Simulation summary

In the lab, unstrained Ta2O5 (Amm2) shows a band gap of 4.0 eV (powder, diffuse reflectance).
Q: What does PBEsol give for Ta2O5 (space group Cmmm, No. 65) ([010] axis strained uniaxially by +2%)?
A: The theoretical minimum direct energy gap is 2.987 eV.

Task: estimate the HSE06@PBE result for SrMg2As2 (space group P-3m1, No. 164).
Answer: theoretical minimum direct energy gap 2.192 eV